fluorite ThO$_{2}$; r²SCAN+rVV10; cohesive energy E$_{coh}$ 8.27 eV per atom [expt.: cohesive energy = 7.95 eV per atom (cubic, atomization enthalpy at 298 K, thermochemical cycle)]
monoclinic LaSbS$_{2}$Br$_{2}$ (P2$_{1}$/c, monoclinic); r2SCAN; cohesive energy E$_{coh}$ 4.03 eV per atom
MgAl$_{2}$O$_{4}$ spinel (Fd$\bar{3}$m, cubic); PBE0 (remark: of the electrons alone, at long wavelengths); RI 1.69; refractive index anisotropy (Δn) 0.000 [expt.: refractive index = 1.72 (spinel, visible light)]
orthorhombic Na$_{2}$SiO$_{3}$ (Cmc2$_{1}$, orthorhombic); optB88-vdW; E$_{f}$ -2.54 eV per atom [expt.: formation enthalpy = -2.6236 eV/atom (298 K)]
orthorhombic TbMnO$_{3}$; PBE+U (remark: 4f moments left out); magnetic moment per atom 0.80 μB per atom
cubic vacancy-ordered double perovskite Rb$_{2}$TeI$_{6}$; r²SCAN+rVV10; atomic volume 43.1 Å3/atom
hexagonal CrH; LDA; effective isotropic shear modulus μ 180 GPa; Young's modulus (isotropic average) 448 GPa; Poisson's ratio (polycrystalline average) 0.240; elastic stiffness c11 495 GPa; elastic stiffness c12 194 GPa; elastic stiffness c13 168 GPa
wurtz-stannite Cu$_{2}$MgSiS$_{4}$, r2SCAN-optimized structure; LC-ωPBE; calculated energy gap 8.06 eV [expt.: optical gap = 3.2 eV (at an unstated temperature, by diffuse reflectance)]
perovskite KMgF$_{3}$; r²SCAN+D4; frequency of the highest optical mode at Γ with LO–TO splitting 572 cm-1
orthorhombic KNb$_{3}$O$_{8}$ (Cmcm, orthorhombic); revTPSS; E$_{f}$ -2.59 eV per atom
orthorhombic NiSO$_{4}$ (Cmcm, orthorhombic); vdW-DF3-opt2; atomic volume 10.6 Å3/atom [expt.: volume = 10.68 Å³/atom (diffraction)]
NiCO3 (R-3c); LAK; calculated smallest valence-to-conduction band separation at the same k-point 3.45 eV
B1 LiCl; PBEsol; effective isotropic shear modulus μ 23.7 GPa; Young's modulus (isotropic average) 58.1 GPa; Poisson's ratio (polycrystalline average) 0.225; elastic stiffness c11 63.6 GPa; elastic stiffness c12 21.1 GPa; elastic stiffness c13 21.1 GPa [expt.: shear modulus = 19.26 GPa (rock salt, 295 K, Hill average of measured single-crystal constants, ultrasonic pulse), Young's modulus = 47.97 GPa (NaCl structure, polycrystal, 298 K, Voigt-Reuss-Hill average of single-crystal constants, from single-crystal elastic constants), Poisson's ratio = 0.217 (rock salt, 300 K, Hill average of measured single-crystal constants, ultrasonic pulse), C11 = 49.27 GPa (B1, single crystal, 298 K, adiabatic), C12 = 22.8 GPa (single crystal, 300 K)]
zincblende MgS, r2SCAN-optimized structure; QSGW with the vertex; calculated smallest valence-to-conduction band separation at the same k-point 5.58 eV
hexagonal Lu (P6$_{3}$/mmc, hexagonal); vdW-DF-cx; elastic stiffness c33 103 GPa; elastic stiffness c44 34.0 GPa; elastic stiffness c66 34.9 GPa [expt.: C33 = 81.83 GPa (hcp, single crystal, 198 K), C44 = 26.79 GPa (hcp, single crystal, 300 K), C66 = 27.1 GPa (hcp, single crystal, 300.1 K)]
monoclinic WO$_{2}$; r²SCAN+D3; E$_{f}$ -2.10 eV per atom [expt.: formation enthalpy = -589.9 kJ/mol]